Calculated properties

HfN (hafnium nitride) in #194 | DFT-r2SCAN | crystal density: 13.76 g cm⁻³ | E_coh: 7.44 eV atom⁻¹ | N(E_F): 0.22 per eV per atom; vs experiment: HfN (cubic, Fm-3m): density = 13.8 g/cm³ (298 K), cohesive energy = 7.57 eV per atom (atomization energy from thermochemical data at 298 K)
Ti3Os2Cu4 in I4/mmm | DFT-PBE | net magnetization: 0.00 μ_B/atom
RbMnO2 (rubidium manganese oxide) in #59 | r²SCAN+U+rVV10 | net magnetization: 0.00 μ_B/atom
LuWN3 in Pna21 | DFT-r2SCAN | crystal density: 11.41 g cm⁻³ | formation energy ΔE_cp relative to the most competing phases: 28 meV per atom | E_coh: 6.49 eV atom⁻¹
Li2CoSiO4 in Pc | r²SCAN+U | cell volume per atom: 10.3 Å^3/atom
Mn2(BO3)(CO3) in P-1 | DFT-r2SCAN | crystal density: 3.92 g cm⁻³ | E_coh: 5.74 eV atom⁻¹
TaBS in #63 | r²SCAN+rVV10 | cell volume per atom: 13.6 Å^3/atom
Na2Pd2Sn intermetallic in #164 | DFT-r2SCAN | E_form: -0.35 eV atom⁻¹
Ta4W2C3N3 in R-3m | DFT-r2SCAN | net magnetization: 0.00 μ_B/atom
CsLi4GaO4 (cesium lithium gallium oxide) in #20 | DFT-PBE | cell volume per atom: 12.8 Å^3/atom
HfCo3Be2 in P6/mmm | DFT-r2SCAN (remark: the magnetic order is undecided) | maximum on-site magnetic moment: 1.15 μB | μ_0M_s: 0.00 T | abs(P(E_F)): 0.0 % | energetic preference for ferromagnetism over the lowest-lying alternative ordering: -3 meV per magnetic atom
Li2InGa in P63/mmc | DFT-r2SCAN | net magnetization: 0.00 μ_B/atom
CuZr3S6 in Cm | DFT-r2SCAN | cell volume per atom: 20.7 Å^3/atom
Cs2Na3ScTe4 in C222 | r²SCAN+rVV10 | cell volume per atom: 38.2 Å^3/atom
BaPr2MnS5 (barium praseodymium manganese sulfide) in #140 | DFT-HSE06 (remark: 4f levels left out) | calculated lowest direct bandgap: 2.11 eV
Sr2GaOsO6 (strontium gallium osmium oxide) in #123 | DFT-r2SCAN | crystal density: 7.29 g cm⁻³ | E_coh: 5.40 eV atom⁻¹
Sr2Zn2O(BO3)2 in #147 | r²SCAN+rVV10 | net magnetization: 0.00 μ_B/atom
Y(OH)3 in #176 | DFT-PBE | cell volume per atom: 8.9 Å^3/atom; vs experiment: volume = 8.59 Å³/atom (diffraction)
TlCuFe2S4 (thallium copper iron sulfide) in #8 | DFT-r2SCAN | maximum on-site magnetic moment: 3.35 μB | μ_0M_s: 0.00 T | energetic preference for ferromagnetism over the lowest-lying alternative ordering: -432 meV per magnetic atom
SrIr2Ge (strontium iridium germanide) in #166 | DFT-r2SCAN | net magnetization: 0.00 μ_B/atom
IBrCl2 in #12 | r²SCAN+D4 | cell volume per atom: 32.3 Å^3/atom
L21 Fe2CoGa in Fm-3m | DFT-PBE | crystal density: 8.32 g cm⁻³ | formation energy ΔE_cp relative to the most competing phases: 136 meV per atom | E_coh: 4.41 eV atom⁻¹ | N(E_F): 1.10 per eV per atom
Zr3Ni4Sb4 (zirconium nickel antimonide) in #121 | DFT-r2SCAN | cell volume per atom: 20.1 Å^3/atom
Ti6Ag2In intermetallic in #139, spin-unpolarized | DFT-r2SCAN | shear modulus: 56 GPa | modulus of elasticity in tension: 144 GPa